DFT results

1. marcasite-type CrSb2: DFT-PBEsol (remark: not the ground state; doubtful: it relaxed to a cell whose proportions differ from the given one's by over 8%) atomic volume 21.3 A^3/atom [observed: volume = 22.59 Å³/atom (diffraction)]
2. wurtzite CdTe (P63mc): DFT-PBE atomic volume 36.3 A^3/atom [observed: CdTe (F-43m): volume = 34.01 Å³/atom (diffraction)]
3. ordered Ba0.25Ca0.75ZrO3 (P-42m): DFT (r2SCAN) atomic volume 13.6 A^3/atom
4. Hf2Si2PCl (P4mm): DFT-PBEsol atomic volume 16.6 A^3/atom